Q: What does HSE06 give for a neutral Co-on-Si antisite in CoAlSi (P21/m) (36-atom cell) (remark: doubtful: the average over energy may be far from the value at the Fermi level itself, and can even change the other way)?
A: The density of states within about 0.4 eV of the Fermi level is 0.287 states/eV per atom.

Task: estimate the LDA result for the (110) surface of VMo (Pm-3m) (10.7 Å film) (remark: doubtful: it includes the strain energy of another functional's geometry).
Answer: surface energy 3.2 J/m²

Q: What does mBEEF give for Ag5Au3Al6 (Amm2)?
A: The density of states within about 0.4 eV of the Fermi level is 0.219 states/eV per atom.

Q: What does MACE-MPA-0 (machine-learned potential) give for the V_Ge⁰ defect in PbGeP2O8 (C2/c) (48-atom cell, μi = μi(pure element))?
A: The formation energy is 10.3 eV.

Q: What does r2SCAN give for the (001) facet of Ni3Ge4 (C2/m) (9.3 Å thick)?
A: The mean distance to the nearest neighbour is 2.358 Å, the distance between the film's outermost nuclei is 7.516 Å and the shortest distance between two atoms is 2.302 Å.

Task: estimate the rVV10+SOC result for the (100) facet of BaGa (I4/mmm) (14.6 Å thick).
Answer: work function 3.4 eV

Task: estimate the r2SCAN+rVV10 result for the Zr_i⁰ defect in Ni2ZrSnO6 (R3) (40 atoms/cell) (remark: not the ground state).
Answer: net spin moment of the cell 14 μB and largest spin moment on one atom 1.603 μB

Q: What does PBEsol give for the Zn_Au⁰ defect in RhAu2Zn3 (P4/mmm) (24 atoms/cell)?
A: The density of states within about 0.4 eV of the Fermi level is 0.278 states/eV per atom.

Task: estimate the sX-LDA result for the (010) surface of Pb4SSeTe2 (Cm) (8.8 Å film).
Answer: ionization potential 5.0 eV

Task: estimate the PBEsol result for the (010) facet of ordered CdS0.25Se0.75 (C2/m) (3.9 Å thick).
Answer: electron affinity 4.3 eV

Q: What does HISS+SOC give for the (110) facet of SrPbSe2 (P4/mmm) (12.3 Å thick) (remark: doubtful: it includes the strain energy of another functional's geometry)?
A: The surface energy is 0.3 J/m².

Task: estimate the SevenNet-0 (machine-learned potential) result for BeZn3S2Se2 (R3m).
Answer: formation energy -0.8 eV per atom

Q: What does PBEsol+DMFT give for the Fe_Ni defect in Sr2NiCuSb2 (P-6m2) (1 of 4 replaced)?
A: The largest lasting moment of a d shell in the paramagnet is 2.761 μB and the largest instantaneous moment of a d shell is 2.843 μB.

Experimentally, WS2 (R3m) has an electron affinity of 3.62 eV (film, 1 layer, inverse photoemission with UPS).
Task: estimate the r2SCAN+rVV10 result for a 2D form of tungstenite (tungsten(IV) sulfide) (P6_3/mmc) (thickness of 2 layers).
Answer: electron affinity 4.0 eV

Q: What does PET-OMat-S (machine-learned potential) give for ordered Zr0.75Ti0.25MoGe (Pm)?
A: The bulk modulus is 163 GPa.

Task: estimate the vdW-DF3-opt1 result for S substituting for O in Y6In2CO (Fm-3m) (1 in 4).
Answer: density of states within about 0.4 eV of the Fermi level 0.419 states/eV per atom